Calculations on Ga<sub>4</sub>BAs<sub>3</sub>Sb<sub>2</sub> (space group Cm) with MACE-MPA-0 (machine-learned potential) yield a lowest optical phonon frequency at Γ (imaginary shown as negative) of 58.32 cm-1.

With PET-MAD-S 1.6 (machine-learned potential), we obtain for Ta<sub>3</sub>MoSi<sub>2</sub> (space group Fmm2) (remark: without LO-TO splitting) a maximum zone-center phonon frequency (no LO-TO splitting) of 416 cm-1.

Calculations on Zr<sub>2</sub>MoGe<sub>2</sub>Si<sub>4</sub> (space group C2) (external pressure of 6 GPa) with PBEsol+DMFT yield a calculated energy gap of 0.0 eV.

Calculations on NaHg (space group Pmma) (P = 4 GPa, initial space group Cmcm) with LDA yield a volume per atom of 20 Å³/atom. As measured, NaHg (Cmcm) at ambient pressure has a volume of 25.26 Å³/atom (diffraction).

With r²SCAN, we obtain for Cd<sub>3</sub>N<sub>2</sub> (space group R-3c) an electronic DOS in a window of about ±0.2 eV centered on the Fermi energy of 0.113 states/eV per atom.

Calculations on Pt<sub>2</sub>Te<sub>2</sub>Se<sub>3</sub>S<sub>5</sub> (space group P1) with HSE06 yield a calculated energy gap of 0.7 eV.

Calculations on Ba<sub>2</sub>HfSe<sub>4</sub> (space group I4/mmm) with r²SCAN yield a hole eff. mass (directional harmonic avg.) of 0.766 m_e.

With B1WC, we obtain for Li<sub>2</sub>MgSiS<sub>4</sub> (space group I-4) (+1% biaxial strain parallel to (001)) a calculated energy gap of 4.4 eV.